Calculated properties

| crystal | symmetry | case | expt. | method | remark | result |
|---|---|---|---|---|---|---|
| beta-nickel oxalate | - | - | - | WC | - | largest spin moment on one atom 1.547 μB |
| PbHg2S3 | P3m1 | - | - | DFT (LDA) | doubtful: it includes the strain energy of another functional's geometry | formation energy -0.27 eV per atom |
| Sn3Se2Te | Cmc21 | - | - | hybrid DFT (HSE06) | doubtful: it includes the strain energy of another functional's geometry | energy relative to the P-3m1 structure 59.36 meV/atom |
| ordered ZrIrAl1.5Ga0.5 | Cm | ε_biax = +1% in the (010) plane | - | DFT (r2SCAN) | - | density of states within about 0.2 eV of the Fermi level 0.420 states/eV per atom; energy relative to the unstrained cell 2.214 meV/atom; mean in-plane stress, positive in tension 2.033 GPa |
| ScMn2Ga4 | I4/mmm | - | - | DFT (r2SCAN) | - | bulk modulus 74 GPa |
| Mg2SiSe4 | Fd-3m | - | - | DFT (r2SCAN) | without LO-TO splitting | highest zone-center phonon frequency 398 cm⁻¹ |
| Ga2CS | I-42d | - | - | DFT (PBEsol) | - | lowest optical phonon at the zone centre (negative if imaginary) 112.0 cm⁻¹; mean electronic relative permittivity 7.959; long-wavelength refractive index (mean over directions) 2.821 |
| InGaAlSb3 | Cm | +3% uniaxial strain along [001] | - | hybrid DFT (HSE06) | - | volume 31.3 Å³ per atom |
| ordered MgS0.5Te0.5 | Pmc21 | - | - | DFT (PBEsol) | - | shear modulus (Hill average) 13.45 GPa; Young's modulus (Hill average) 36.73 GPa; Poisson's ratio (Hill average) 0.365; longitudinal speed of sound in a polycrystal 4.479 km/s; transverse speed of sound in a polycrystal 2.066 km/s |
| Y2BiO2 | I4/mmm | +3.6% uniaxial strain along [100] | - | DFT (PBEsol) | - | volume 19.9 Å³ per atom |
| CdSr2O3 | C2/m | - | - | MACE-MPA-0 (machine-learned potential) | - | transverse speed of sound in a polycrystal 2.796 km/s; elastic Debye temperature 367.5 K |
| BaSnO3 (barium stannate) | R-3m | - | BaSnO3 (Pm-3m): Poisson's ratio = 0.221 (polycrystal, 95% dense, ultrasonic pulse-echo), longitudinal speed of sound = 6.373 km/s (polycrystal, 95% dense, ultrasonic pulse-echo), Debye temperature = 497 K (single crystal, calorimetric, flux-grown, undoped); BaSnO3 (cubic, Pm-3m): transverse speed of sound = 3333 m/s (single crystal, 298 K) | SevenNet-0 (machine-learned potential) | - | elastic constant C44 18.38 GPa; Poisson's ratio (Hill average) 0.333; longitudinal speed of sound in a polycrystal 4.684 km/s; transverse speed of sound in a polycrystal 2.344 km/s; elastic Debye temperature 310.0 K |
| CsO3I | R3m | - | band gap = 4.2 eV (powder) | hybrid DFT (HSE06) | - | calculated band gap 4.27 eV |
| Nb2W3TiC6 | P4mm | - | - | rSCAN | - | calculated band gap 0.00 eV |
| HgF (mercurous fluoride) | I4/mmm | at 1.5 GPa | - | r2SCAN+D3(BJ) | - | lowest optical phonon at the zone centre (negative if imaginary) 43.87 cm⁻¹ |
| Cd5BeS5Se | Cm | - | - | DFT (r2SCAN) | - | calculated band gap 1.69 eV |
| W2Ru7Co | P3m1 | - | - | DFT (r2SCAN) | - | net magnetic moment 0.12 μB per atom |
| Sr3LiPd3 | Cmcm | - | - | DFT (r2SCAN) | - | longest distance from Sr to its first shell of neighbours 3.916 Å |
| Hf2GaC | R3m | at 2 GPa | - | r2SCAN+SOC | doubtful: the average over energy may be far from the value at the Fermi level itself, and can even change the other way | density of states within about 0.2 eV of the Fermi level 0.244 states/eV per atom |
| Ru6Ga5Sn | Cmmm | - | - | PET-OMat-S (machine-learned potential) | - | formation energy -0.22 eV per atom |
| BaMg2LaFe | P4/mmm | - | - | AM05 | - | formation energy 0.13 eV per atom |
| TaNb2SiC4 | P3m1 | P3m1 ordered phase, 20% dissimilar pairs | - | hybrid DFT (HSE06) | - | calculated band gap 0.00 eV |
| CsCN (cesium cyanide) | Pmmn | - | - | PET-MAD-S 1.6+D3(BJ) (machine-learned potential) | - | volume 30.3 Å³ per atom |
| ordered Sn2Ge0.5Si0.5C | Pm | uniaxially strained by +1.5% along [100] | - | DFT (r2SCAN) | - | longest distance from Sn to its first shell of neighbours 2.898 Å; mean transverse strain -0.432 % |